Calculated properties

ordered Cs$_{0.5}$Rb$_{0.5}$AuO in Immm, orthorhombic
functional: hybrid DFT (HSE06)
computed lowest direct bandgap: 2.66 eV

Gd$_{2}$Ru$_{3}$Os in P6$_{3}$/mmc, hexagonal
functional: DFT (r2SCAN)
atomic volume: 17.9 Å3/atom

N$_{2}$O$_{6}$I$_{2}$ in C2, monoclinic
functional: r2SCAN+D4
atomic volume: 20.8 Å3/atom

Na$_{3}$V$_{2}$O$_{5}$ in P$\bar{1}$, triclinic
functional: DFT (r2SCAN)
total magnetic moment per atom: 0.30 μB/atom

Rb₂WBr₆ in P4/mnc
functional: r2SCAN+U+rVV10
E$_{f}$: -1.29 eV per atom
measured: Rb2WBr6 (Fm-3m): formation enthalpy -1106 kJ/mol, or -1.274 eV/atom (single crystal, 298 K)

Be$_{3}$N$_{2}$ in Ia$\bar{3}$, cubic
functional: hybrid DFT (HSE06)
computed lowest direct bandgap: 4.57 eV
measured: Be3N2 (Ia-3): band gap 3.8 eV (film, ellipsometry)

ZnRhF$_{6}$ in R$\bar{3}$, rhombohedral
functional: DFT (r2SCAN)
reaction energy for F$_{2}$ evolution: 2.70 eV per molecule
mass loss as F$_{2}$ in the first decomposition step: 6.7 %

BaTiFeAs2 in Cmme
functional: DFT (r2SCAN)
maximum on-site magnetic moment: 3.01 Bohr magnetons
μ_0M_s: 0.21 T
abs(P(E$_{F}$)): 94 %
E(lowest non-FM order) − E(FM): 27.1 meV per magnetic atom

MnW$_{2}$O$_{7}$ in R$\bar{3}$, rhombohedral
functional: DFT (r2SCAN)
maximum on-site magnetic moment: 4.15 Bohr magnetons
μ_0M_s: 0.00 T
E(lowest non-FM order) − E(FM): -6.2 meV per magnetic atom

ZnBeCr$_{4}$S$_{8}$ in F$\bar{4}$3m, cubic
functional: DFT (r2SCAN)
atomic volume: 17.0 Å3/atom

L12 TmIn$_{3}$
functional: DFT (PBE)
E$_{f}$: -0.36 eV per atom

Ti$_{2}$RuOs$_{3}$Ge$_{2}$ in P4/nmm, tetragonal
functional: DFT (r2SCAN)
modulus of rigidity (G): 133.2 GPa
Young's modulus E: 343 GPa

Ba2CeWO6 in R-3
functional: r2SCAN+U
atomic volume: 15.8 Å3/atom

ZrTaCH in P-3m1
functional: DFT (PBE)
E$_{f}$: -0.71 eV per atom

ordered Cs$_{0.5}$Rb$_{0.5}$Cl in R$\bar{3}$m, rhombohedral
functional: DD-r2SCANH with spin-orbit coupling
bandgap difference (lowest direct − fundamental, DD-r2SCANH): 0.00 eV

MnScO(AsO4) in C2/c
functional: a test of r2SCAN+U's magnetic order (no splitting calculated)
average altermagnetic spin splitting (HSE06): 0.000 eV

Na$_{2}$TeI$_{6}$ in P$\bar{3}$1c, trigonal
functional: r2SCAN+rVV10
density ρ: 4.49 g/cm^3
ΔE vs. competing phases: -4 meV/atom
cohesive energy (E$_{coh}$): 2.23 eV per atom

Ba$_{2}$La$_{2}$Th$_{2}$O$_{9}$ in C2/m, monoclinic
functional: DFT (r2SCAN)
computed band-gap energy: 2.66 eV

Pb$_{2}$AlBr$_{7}$ in P31m, trigonal
functional: DFT (r2SCAN)
ε$_{elec}$ from r2SCAN: 3.68

VReCl$_{6}$ in P$\bar{3}$1m, trigonal
functional: r2SCANh
computed band-gap energy: 1.30 eV

RbMoRe$_{2}$As$_{3}$ in P2$_{1}$/m, monoclinic
functional: DFT (PBEsol)
mean linear thermal expansion coefficient at 300 K (full QHA, PBEsol): 23.3 ×10⁻⁶ K⁻¹
degree of compensation of positive thermal expansion by NTE modes at T = 300 K, calculated with PBEsol: 0.0 %

YNiPt$_{4}$ in R3m, rhombohedral
functional: DFT (r2SCAN)
atomic volume: 16.5 Å3/atom

CaBiAlO4 in I4mm
functional: DFT (r2SCAN)
E$_{f}$: -2.53 eV per atom

KYZnO3 in P63mc
functional: hybrid DFT (HSE06)
computed band-gap energy: 4.00 eV